Calculated properties

1. Li5Nd4LuSe2S8 in R-3m: r²SCAN ρ 4.49 g/cm3, E_compound − E_competing phases 29 meV atom⁻¹
2. MnFeTi2O6 in P1, no. 1: r2SCAN+U largest site-resolved magnetic moment 4.13 μB, magnetization 0.00 T, energy gain of the FM state over the most stable alternative spin configuration -13 meV per magnetic atom
3. Ca2BN2(N3) in Pmmm: HSE06 calculated smallest direct band-gap energy Eg,dir 3.67 eV
4. TiBr2F in Immm, no. 71: r2SCAN+U+rVV10 magnetization M 0.00 μB/atom
5. Sr2Mn2O5 in Ima2, no. 46: r2SCAN+U largest site-resolved magnetic moment 3.19 μB, magnetization 0.00 T, energy gain of the FM state over the most stable alternative spin configuration -6 meV per magnetic atom [experiment: Sr2Mn2O5 (Pbam): ordered moment 3.44 μB (for Mn, 20 K, neutron powder diffraction)]
6. TiMnFe in Cmcm, no. 63: PBE largest site-resolved magnetic moment 0.93 μB, magnetization 0.00 T, magnitude of the spin polarisation P at the Fermi energy 0.0 %, energy gain of the FM state over the most stable alternative spin configuration 0.0 meV per magnetic atom
7. Ca2GaSi in Amm2, no. 38: r²SCAN mean atomic volume 25.0 Å³ per atom
8. BaWO4 (barium tungsten oxide) in P4/nbm, no. 125: PBEsol magnetization M 0.00 μB/atom
9. Na2CrNbO4 in P6_3/mmc, no. 194: r²SCAN largest site-resolved magnetic moment 2.41 μB, magnetization 0.00 T, energy gain of the FM state over the most stable alternative spin configuration -33 meV per magnetic atom
10. GdPd2Si in Pnma, no. 62: r²SCAN bulk elastic modulus 132 GPa
11. WOBr3 (tungsten(V) oxytribromide) in P4_2/mnm, no. 136: r2SCAN+rVV10 magnetization M 0.00 μB/atom
12. ScAl(OH)6 in R-3, no. 148: r2SCAN+rVV10 magnetization M 0.00 μB/atom
13. SiAsH in R3c, no. 161: r2SCAN+rVV10 magnetization M 0.00 μB/atom
14. LiCo2Se2 in P4mm, no. 99: r²SCAN heat of formation -0.50 eV atom⁻¹
15. NaIO4 (sodium metaperiodate) in P-1, no. 2: PBE magnetization M 0.00 μB/atom
16. Gd2Pt2Pb in P4/mbm, no. 127: r²SCAN largest site-resolved magnetic moment 7.04 μB, magnetization 0.00 T, magnitude of the spin polarisation P at the Fermi energy 0.0 %, energy gain of the FM state over the most stable alternative spin configuration -6 meV per magnetic atom
17. CsFeWCl7 in P4_2/mmc, no. 131: a test of r2SCAN+rVV10's magnetic order (no splitting calculated) mean altermagnetic spin-splitting energy calculated with the HSE06 hybrid functional 0.000 eV
18. KAg2VS4 in Pma2: r2SCAN+rVV10 min(donor d weight at VB edge, acceptor d weight at CB edge) 26 %
19. LaNiMn2O6 in Immm, no. 71: r²SCAN ρ 6.31 g/cm3, E_compound − E_competing phases 113 meV atom⁻¹, E_coh per atom 5.48 eV atom⁻¹, N(EF) 0.11 per eV per atom
20. Rb3TlF6 in P2_1/c, no. 14: r²SCAN magnetization M 0.00 μB/atom
21. Ba2LaBiO6 in R-3, no. 148: r2SCANh heat of formation -2.59 eV atom⁻¹
22. CsAg3TiS4 in P-43m, no. 215: an optimally tuned hybrid (PBE-based, with a spin-orbit correction) calculated difference between the minimum direct gap and the fundamental gap with the optimally tuned hybrid functional 0.81 eV
23. Lu2TcO5 in C2/m, no. 12: r²SCAN magnetization M 0.00 μB/atom
24. ZrPd2Be in Fm-3m: r²SCAN ρ 8.41 g/cm3, N(EF) 0.56 per eV per atom